C28H20N2O2S2 (P21/c): theory against experiment

Volume. Calculations give 9.93 Å³/atom with PET-MAD-S 1.6+D3(BJ) (machine-learned potential), 9.788 Å³/atom with r2SCAN+D3(BJ) and 9.835 Å³/atom with rVV10. Experiment gives 10.08 Å³/atom (123 K, diffraction).